DFT results

TiScAs₂ (space group R3̄m) | r²SCAN | largest atomic moment 0.36 μB | magnetisation 0.06 T | size of the spin polarisation at Fermi level 35 % | lead of parallel spins over the best other order 6 meV per magnetic atom
Ta₂Hf₃Mn₂O₁₃ (space group Cm) | GGA-PBE | largest atomic moment 3.94 μB | magnetisation 0.00 T | lead of parallel spins over the best other order -49 meV per magnetic atom
CsCuCl₃ (cesium copper trichloride) (space group R3̄) | r²SCAN+rVV10 | largest atomic moment 0.57 μB | magnetisation 0.00 T | lead of parallel spins over the best other order -3 meV per magnetic atom [experiment: CsCuCl3 (hexagonal, P6122): ordered moment 0.58 μB (for Cu, 4.2 K)]
MnGe (manganese monogermanide) (space group P6₃/mmc) | r²SCAN | largest atomic moment 3.32 μB | magnetisation 1.10 T | size of the spin polarisation at Fermi level 25 % | lead of parallel spins over the best other order 105.4 meV per magnetic atom [experiment: MnGe (B20 cubic, P213): ordered moment 1.83 μB (for Mn, 10 K, neutron powder diffraction); MnGe (cubic B20 (FeSi type), P213): saturation moment per atom 1 μB (ceramic, high-field magnetisation)]
In₂CoZr₆ (space group P6̄2m) | r²SCAN | largest atomic moment 0.14 μB | magnetisation 0.10 T | size of the spin polarisation at Fermi level 7 % | lead of parallel spins over the best other order 6 meV per magnetic atom
SnMn₂Ba₂As₄ (space group P4̄m2) | r²SCAN | largest atomic moment 3.93 μB | magnetisation 0.00 T | lead of parallel spins over the best other order -446 meV per magnetic atom
PtPdV₆ (space group Pm3̄) | r²SCAN | largest atomic moment 0.81 μB | magnetisation 0.00 T | size of the spin polarisation at Fermi level 0.0 % | lead of parallel spins over the best other order -24 meV per magnetic atom
NiFe₂ (space group P3̄m1) | r²SCAN | largest atomic moment 2.87 μB | magnetisation 2.17 T | size of the spin polarisation at Fermi level 72 % | lead of parallel spins over the best other order 151 meV per magnetic atom
GaCoMg (space group Pnma) | r²SCAN | largest atomic moment 1.21 μB | magnetisation 0.00 T | size of the spin polarisation at Fermi level 0.0 % | lead of parallel spins over the best other order -72.2 meV per magnetic atom
NaTlMnI4 (space group I-4) | r²SCAN | largest atomic moment 4.46 μB | magnetisation 0.00 T | lead of parallel spins over the best other order -1 meV per magnetic atom
RhMn₂O₆ (space group C2/m) | LDA | largest atomic moment 2.00 μB | magnetisation 0.00 T | size of the spin polarisation at Fermi level 0.0 % | lead of parallel spins over the best other order -28 meV per magnetic atom
RhPaAs (space group P6₃/mmc) | r²SCAN | largest atomic moment 0.76 μB | magnetisation 0.19 T | size of the spin polarisation at Fermi level 74 % | lead of parallel spins over the best other order 6 meV per magnetic atom